## WGe2SiO8 [Immm], +2.4% biaxial strain in the (001) plane, other dimensions held
DFT (PBE) results
calculated band gap: 0.00 eV

## Ru2Cu5Al5 [R3, rhombohedral], under biaxial strain of +2% in the (0001) plane, other dimensions fixed
DFT (PBE) results
calculated band gap: 0.00 eV

## Si2GeO6 [C222], -2% uniaxial strain along [100]
PBE0@PBE results
calculated band gap: 7.30 eV

## ZrO2 [P42/mnm, tetragonal], using the TiO2 cell parameters
hybrid DFT (HSE06) results
calculated band gap: 5.64 eV
experimental value: ZrO2 (phase not stated): band gap 5.8 eV (gate oxide)

## MnAg [R-3m, rhombohedral]
DFT-LDA results
remark: not the ground state
calculated band gap: 0.00 eV

## MgCd3Se2Te2 [P3m1]
PBE0@PBE results
calculated band gap: 1.82 eV

## Ga3TeS2, two-dimensional (2D) nanosheet
GLLB-SC results
calculated band gap: 2.65 eV

## Y3GaN4 [Pm-3m, cubic]
hybrid DFT (HSE06) results
calculated band gap: 0.00 eV

## Be3CS [P3m1, trigonal], under biaxial strain of -3.6% in the (0001) plane, other dimensions fixed
TPSS results
calculated band gap: 1.23 eV

## In2AlP3 [P3m1], +1% biaxial strain in the (11-20) plane
GW (G0W0@PBE) results
calculated band gap: 1.51 eV

## MnS [P4/nmm, tetragonal], at 2 gigapascals
DFT (PBE) results
calculated band gap: 0.00 eV

## LaLuAl2O6 [P-3m1]
HSE06@PBE results
calculated band gap: 5.07 eV

## LiTaTeO6 [Imma, orthorhombic]
AM05 results
calculated band gap: 2.42 eV

## Cd4Hg2SSe5 [P3m1, trigonal], under uniaxial strain of +0.5% in the [0001] direction
DFT (r2SCAN) results
calculated band gap: 0.25 eV

## LiF2H [R-3m, rhombohedral]
GW (G0W0@PBE) results
calculated band gap: 12.45 eV

## Pb2SnTiO6 [Pmm2, orthorhombic], using the Ba2SnTiO6 cell parameters
hybrid DFT (HSE06) results
calculated band gap: 3.06 eV

## wurtzite InP
HSE06@PBE results
calculated band gap: 1.14 eV
experimental value: InP (P63mc): band gap 1.42 eV (nanostructure, 300 K, photoluminescence)

## Fe4Se3Te [Pmm2, orthorhombic]
AM05 results
calculated band gap: 0.00 eV

## Ca2BiCl [P3m1, trigonal]
HSE06@PBE results
calculated band gap: 1.44 eV

## GeSi7C7Sn [P3m1, trigonal], under uniaxial strain of -0.5% in the [0001] direction
DFT (PBEsol) results
calculated band gap: 0.00 eV

## GeSi2 [P3m1, trigonal], under uniaxial strain of -2% in the [0001] direction
WC results
calculated band gap: 0.29 eV

## LiAc4HgGe2 [R-3m], +2% uniaxial strain along [0001]
rev-vdW-DF2 results
calculated band gap: 0.00 eV

## SrHfO3 [Imma, orthorhombic], under uniaxial strain of -0.5% in the [100] direction
HSE06@PBE results
calculated band gap: 5.85 eV
experimental value: unstrained SrHfO3 (cubic perovskite, Pm-3m): band gap 6.1 eV

## α-GaPO4 [P3121]
DFT-LDA results
calculated band gap: 4.15 eV
experimental value: band gap 7.1 eV